First-principles data

AuFeOS (#160), +2.4% biaxial strain in the (0001) plane / r2SCAN / largest spin moment on one atom 2.067 μB
ordered K₀.₅Rb₀.₅BiF₄ (#10) / PBEsol (remark: doubtful) / electron effective mass 1.33 m_e
CrO₆Sr₂Ti (#123) / PET-OMat-S (machine-learned potential) / lowest optical phonon at the zone centre (negative if imaginary) 73.40 cm⁻¹
B2 BeCo / PBEsol / magnetic moment 0.17 μB/atom
CuSn₃Zr₅ (#193) / rev-vdW-DF2 / density of states within about 0.4 eV of the Fermi level 0.799 states/eV per atom
wurtzite ClCu, -0.5% biaxial strain in the (0001) plane / GFN1-xTB (tight binding) (remark: without LO-TO splitting) / highest zone-center phonon 257 cm-1 [experiment: unstrained ClCu (F-43m): highest zone-centre phonon 173 cm⁻¹ (single crystal, 80 K, Raman)]
Ge₂Si (#156) / PBEsol / volume 21.8 Å³/atom
ordered CdS₀.₂₅Se₀.₂₅Te₀.₅ (#6) / LDA / formation energy -0.46 eV/atom
Ir3Ge7-type Mo₃Sb₇, +1.5% uniaxial strain along [111] / r2SCAN / volume 22.4 Å³/atom
CdIn₂Li (#216) / revPBE / formation energy -0.11 eV/atom
ordered Sn₀.₅Si₀.₅C (#160) / PBEsol / density 5.433 g/cm³ / mean distance to the nearest neighbour 1.950 Å / lattice constant a 3.322 Å / lattice constant c 16.38 Å / mean distance from the Sn site to its 4 nearest neighbours 2.122 Å
ordered Mg₀.₅Zn₀.₅O (#8) / PBE0@PBE / computed band gap 4.44 eV [experiment: Mg0.5Zn0.5O (alloy): band gap 4.5 eV (film)]
CdCu₂Pb (#225) / PET-OMat-S (machine-learned potential) / bulk modulus 68 GPa
zinc blende SZn, +1.6% uniaxial strain along [111] / PBEsol / static dielectric constant 9.1 [experiment: unstrained SZn (sphalerite, F-43m): static permittivity 8]
AgInTe₂ (#113), +4.5% biaxial strain in the (100) plane, other dimensions held / PBE / energy relative to the unstrained cell 26.21 meV/atom / mean in-plane stress, positive in tension 2.777 GPa
BGaP₂ (#156), -0.8% biaxial strain in the (0001) plane / GLLB-SC / computed smallest direct gap 1.482 eV